First-principles data

* As1 I1 Pb2 [R-3m]: PET-OMAD-S (machine-learned potential) Hill shear modulus 14.77 GPa, E_VRH 38.92 GPa, elastic stiffness constant C11 57.10 GPa, elastic stiffness constant C12 20.50 GPa, elastic stiffness constant C13 28.69 GPa, elastic stiffness constant C33 50.12 GPa
* MnRu2Sb [Fm-3m]: r2SCAN average DOS within approximately ±0.2 eV of the Fermi level 0.598 states/eV per atom, avg. Fermi velocity v_F 3.315 10⁵ m/s, spin polarization P close to the Fermi level 88.70 %, highest spin magnetic moment among all atomic sites 3.834 μB; vs expt.: ordered moment = 4.4 μB (for Mn, neutron diffraction)